Calculated properties

- (11-20)-oriented AgCu2Sn surface (P-6m2, hexagonal), 8.1 Å thick: DFT (LDA) (remark: doubtful: the cells may differ in a second way, such as a distortion that only some of them made, so their differences needn't come from the stated change) work function 4.20 eV
- PbI2 (P42/mnm), (001) surface, 7.1 Å film: HSE06@PBE calculated band gap 2.25 eV [observed: bulk PbI2 (phase not stated): band gap = 2.5 eV (bulk)]
- Sb2Se2Te (R-3m), sheet, 1 layer: r2SCAN+D4 cleavage energy 0.27 J/m²
- MgGa2GeN4 (I-4, tetragonal), zinc-for-gallium substitution (site 2 of 2), substitution level 1/10: DFT-PBEsol net spin moment of the cell 0.991 μB, largest spin moment on one atom 0.113 μB
- (010)-oriented TiVO4 surface (Cmmm, orthorhombic), 6.5 Å thick: AM05 work function 5.01 eV
- Al4TeSe2S (P3m1, trigonal), neutral sulfur vacancy defect, 32-site supercell: hybrid DFT (HSE06) calculated widest gap near the Fermi level 0.896 eV, calculated gap between filled and empty levels 0.896 eV
- Hg2AsI (R3m, rhombohedral): PET-OMat-S (machine-learned potential) volume 36.2 Å³ per atom
- GeTiO4 (Cmmm), (100) surface, 13.0 Å film: DFT (LDA) (remark: doubtful: it includes the strain energy of another functional's geometry) surface energy 0.86 J/m²
- (110)-oriented LiMgPdHg surface (F-43m, cubic), 9.2 Å thick: DFT-PBEsol work function 4.09 eV
- rocksalt tantalum monocarbide (Fm-3m, cubic): r2SCAN+D3(BJ)-ATM bulk modulus 346 GPa [observed: bulk modulus = 330 GPa (298 K, isothermal)]
- caesium hexafluorosilicate (Fm-3m, cubic): HSE06@PBE calculated band gap 9.47 eV
- Hg4Zn2SeS2Te3 (Pm, monoclinic): DFT (LDA) (remark: doubtful: it includes the strain energy of another functional's geometry) energy of mixing from Hg4Zn2Se3Te3 and Hg4Zn2S3Te3 in the Pm structure -0.536 meV/atom
- GaPN2O (Cm, monoclinic): DFT-PBEsol mean distance from Ga to its 4 nearest neighbours 1.887 Å
- (001)-oriented Ta2NbGe4Si2 surface (C222, orthorhombic), 20.0 Å thick: DFT-PBEsol mean distance to the nearest neighbour 2.611 Å, distance between the film's outermost nuclei 18.14 Å, shortest distance between two atoms 2.521 Å
- (11-20)-oriented CdHgTe2 surface (R3m, rhombohedral), 4.6 Å thick: PBE+D3(BJ) ionization potential 5.12 eV
- (111)-oriented cubic cadmium(II) fluoride surface, 9.3 Å thick: HSE06@PBE calculated smallest direct gap 5.518 eV [observed: bulk CdF2 (Fm-3m): smallest direct gap = 8.7 eV]
- (100)-oriented SnSi2 surface (I4/mmm, tetragonal), 5.0 Å thick: DFT-PBEsol work function 4.39 eV
- W (Im-3m), (111) surface, 3.6 Å film: MACE-MPA-0 (machine-learned potential) surface energy 3.75 J/m² [observed: W (Im-3m): mean surface energy = 2.8 J/m² (solid-vapor surface)]
- (001)-oriented NaCl-type thorium monoantimonide surface, 9.4 Å thick: DFT-PBEsol surface energy 0.73 J/m²
- Zr6Co4GeSi5 (Cm, monoclinic), vanadium-for-zirconium substitution (site 5 of 6), doped with 16.7% vanadium: DFT-PBE density of states within about 0.4 eV of the Fermi level 0.716 states/eV per atom
- (111)-oriented L12 Ni3Ga surface, 6.1 Å thick: DFT-PBEsol surface energy 1.92 J/m²
- (001)-oriented B20 manganese monosilicide surface, 9.0 Å thick: DFT-PBE work function 4.24 eV
- Ba3Hf2SnO9 (P4/mmm): DFT (r2SCAN) calculated widest gap near the Fermi level 3.460 eV, calculated gap between filled and empty levels 3.460 eV
- Cd3TeO6 (P21/c), In substituting for Cd (7-fold site), 16.7% In: DFT-PBEsol lattice constant a 5.556 Å, lattice constant b 5.664 Å, lattice constant c 9.873 Å, mean distance from the doped site to its 7 nearest neighbours 2.350 Å, change in volume per atom 1.747 %
- In3GaTe4 (I422, tetragonal): DFT (LDA) volume 28.7 Å³ per atom
- periclase (magnesia), (110) slab, 6.0 Å thick: HSE06@PBE calculated smallest direct gap 3.564 eV [observed: bulk MgO (Fm-3m): band gap = 7.8 eV]
- (110)-oriented B2 TiFe surface, 6.2 Å thick: DFT-PBEsol (remark: doubtful) mean distance to the nearest neighbour 2.472 Å, distance between the film's outermost nuclei 4.143 Å, shortest distance between two atoms 2.415 Å
- antifluorite potassium selenide (Fm-3m, cubic): DFT-PBE shear modulus (Hill average) 8.48 GPa, Young's modulus (Hill average) 21.61 GPa, elastic constant C11 29.14 GPa, elastic constant C12 9.34 GPa, elastic constant C44 7.64 GPa, Poisson's ratio (Hill average) 0.274
- NiFe (C2, monoclinic): DFT-PBEsol net magnetic moment 1.60 μB per atom [observed: Fe0.5Ni0.5 (alloy, Fm-3m): saturation moment per atom = 1.56 μB (single crystal, 300 K, disordered, volume magnetization)]
- cinnabar-type CdTe (P3221): Stillinger-Weber (force field) volume 32.1 Å³ per atom [observed: CdTe (F-43m): volume = 34.01 Å³/atom (diffraction)]
- InN, (110) film, about 11 Å thick, with Ga for the outermost In: DFT-PBE calculated smallest direct gap 0.401 eV
- TaSn2S5Te, ultrathin sheet: DFT (r2SCAN) density of states within about 0.4 eV of the Fermi level 0.213 states/eV per atom